Simulation summary

- NiCoSi (Pnma): DFT (PBEsol) volume 10.4 Å³/atom
- BiScO3 (P6_3/mmc): MACE-MPA-0 (machine-learned potential) volume 14.9 Å³/atom; vs experiment: BiScO3 (C2): volume 13.73 Å³/atom (diffraction)
- WSeS (P-6m2), superlattice with 4/4 periodicity: optB88-vdW harmonic mean of the directional hole effective masses 0.880 m₀
- RuNiGeSi (Pm): DFT (PBE) volume 13.7 Å³/atom
- PtSSe, ultrathin sheet, bilayer, 0° twist, S atop Se: PBE+D3(BJ) a-axis lattice constant 3.620 Å, mean nearest-neighbour distance 2.444 Å, out-of-plane distance between the outermost atoms 8.649 Å, spacing d between monolayer centers in the bilayer 6.071 Å
- ScTaRu2 (Fm-3m): DFT (PBEsol) volume 15.5 Å³/atom
- Mo6AlIr (Pm-3), superlattice with 1/1 periodicity: DFT (PBE) volume 15.4 Å³/atom
- CuTaO3 (R-3c): DFT (PBE) harmonic mean of the directional hole effective masses 3.132 m₀
- TaWCN (P3m1), superlattice with 4/4 periodicity: DFT-LDA ρ_calc 12.97 g cm⁻³, mean nearest-neighbour distance 1.980 Å, a-axis lattice constant 3.110 Å, length of lattice vector c 23.89 Å, mean N–neighbor distance (4 nearest neighbors) 2.040 Å, mean C–neighbor distance (4 nearest neighbors) 2.037 Å
- cubic perovskite LaAlO3: PBEsol+D3 average electron effective mass 0.51 m₀
- MoGeSi (I4mm): DFT-LDA volume 13.9 Å³/atom
- BiAsSe2Te, sheet: r2SCAN meta-GGA calculated smallest valence-to-conduction band gap at the same k-point 1.432 eV
- ScSbTe3, ultrathin sheet, bilayer, 180° twist, Te on top of Sb: r2SCAN+D3(BJ) (remark: doubtful) conduction band minimum below the vacuum level 3.45 eV
- ZrTi (P-6m2), superlattice with 1/1 periodicity: revPBE DOS within ~0.4 eV of EF 1.294 states/eV per atom
- MoSe2, sheet, two layers, parallel, Se over a hollow: HSE06@PBE calculated smallest valence-to-conduction band gap at the same k-point 2.088 eV
- zinc-blende SiGe, superlattice with 1/1 periodicity: Tersoff (force field) isotropic shear modulus μ (Hill approximation) 56.96 GPa, Hill-averaged Young's modulus 140.1 GPa